formula	symmetry	case	functional	remark	result	observed
In2O3	Pbcn	-	r²SCANh	without LO-TO splitting	highest-frequency Γ mode without LO–TO splitting 632 cm-1	In2O3 (cubic bixbyite, Ia-3): highest zone-centre phonon 636.2 cm⁻¹ (single crystal, 10 K, Raman spectroscopy)
Ra2CaWO6	Fm-3m	-	r²SCAN+U	-	bulk modulus B_0 120 GPa	-
TbNbO4 (terbium orthoniobate)	I41/amd	-	r²SCAN, Reuss's bound at 300 K	-	B_R (300 K, r2SCAN) 135.5 GPa	-
HfGeTe4	Cmc21	temperature: 300	HSE06+D3	-	BTE-predicted c-direction phonon thermal conductivity κ_ph at 300 K in HSE06 3.06 W/(m·K)	-
CuHgCdInTe4	I-4	-	DFT (r2SCAN)	-	shear modulus μ 17 GPa; E-modulus 46 GPa	-
Y4Rh3PtSbTe3	R3m	-	r²SCAN+rVV10	-	heat of formation -1.25 eV atom⁻¹	-
ScTe (scandium monotelluride)	P-6m2	-	r²SCAN+rVV10	-	density 5.66 g/cm3; energy relative to the most stable decomposition products 57 meV atom⁻¹; atomisation energy per atom 4.66 eV atom⁻¹; DOS at E_F 0.32 per eV per atom	ScTe (hexagonal, P63/mmc): density 5.65 g/cm³ (298 K)
LiMg2SbP (100)	Cmcm	-	DFT (LDA)	-	workfunction 4.11 eV	-
ScAlCO	R-3m	-	r²SCAN+rVV10	-	calculated bandgap 0.61 eV	-
AlF3 (aluminum trifluoride)	P6322	temperature: 300	DFT (r2SCAN)	-	κ_L along the highest-κ direction at 300 K (r2SCAN, BTE) 32.05 W/(m·K); κ_L (avg., isotopically pure, 300 K, r2SCAN-BTE) 23.83 W/(m·K); 4ph scattering rate Γ_4ph normalised by the total rate for heat-carrying modes at 300 K (BTE with r2SCAN force constants) 4.3 %; Λ_50 at 300 K (phonon BTE, r2SCAN) 40.3 nm; BTE-calculated LTC along the a axis at 300 K using r2SCAN 19.72 W/(m·K); lattice thermal cond. κ_latt ∥ b (T = 300 K, r2SCAN, Boltzmann eq.) 19.72 W/(m·K)	AlF3 (phase not stated): thermal conductivity 0.31 W/(m K) (cross-plane, 0.194-0.544 um film on sapphire)
half-Heusler lithium zinc phosphide	-	-	DFT (r2SCAN)	-	atomic volume 15.5 A^3/atom	volume 16.08 Å³/atom (diffraction)
Zn3SiAs2Se2	P-4m2	temperature: 300	r²SCAN+rVV10	-	κ_L along the highest-κ direction at 300 K (r2SCAN, BTE) 17.89 W/(m·K); κ_L (avg., isotopically pure, 300 K, r2SCAN-BTE) 16.76 W/(m·K); 4ph scattering rate Γ_4ph normalised by the total rate for heat-carrying modes at 300 K (BTE with r2SCAN force constants) 11.9 %; Λ_50 at 300 K (phonon BTE, r2SCAN) 182.3 nm; BTE-calculated LTC along the a axis at 300 K using r2SCAN 17.89 W/(m·K); lattice thermal cond. κ_latt ∥ b (T = 300 K, r2SCAN, Boltzmann eq.) 17.89 W/(m·K)	-
SrC2	Cmce	-	HSE06+D3	-	HSE06 Raman shift of the most intense line 1946 cm-1; Raman scattering efficiency of the strongest peak above 50 cm⁻¹ (HSE06) 462.6 10⁻⁹ per cm and steradian; total Raman dS/dΩ (HSE06, non-LO modes with ω > 50 cm⁻¹) 777.5 10⁻⁹ per cm and steradian; fraction of the total integrated Raman intensity in the strongest peak (HSE06) 59 %; maximum phonon frequency ω_max at Γ (HSE06, no NAC) 1947 cm-1	SrC2 (I4/mmm): highest zone-centre phonon 1850 cm⁻¹ (powder)
Cs2HgGeTe4	C2/c	-	r²SCAN+rVV10	-	density 5.31 g/cm3; energy relative to the most stable decomposition products 1 meV atom⁻¹; atomisation energy per atom 2.71 eV atom⁻¹	-
LaY2Si6N11	P4bm	(111) surface	DFT (r2SCAN)	-	surface energy 1.77 J m⁻²	-
Cr2F5 (dichromium pentafluoride)	C2/c	temperature: 300	Boltzmann equation in PET-OMat, on a structure that the potential relaxed and DFT didn't	-	average fractional linewidth Γ/ω at T = 300 K from the phonon BTE with an ML potential 4.34 %; proportion of lattice thermal conductivity due to interband phonon tunnelling at 300 K (Boltzmann transport, machine-learned interatomic potential) 17.60 %; 4-phonon scattering normalised by total scattering for heat-transporting modes at 300 K (phonon Boltzmann equation, MLFF) 18.9 %; phonon mean free path at which the normalized cumulative κ_L reaches 0.5 (BTE with an MLFF, T = 300 K) 3.9 nm	-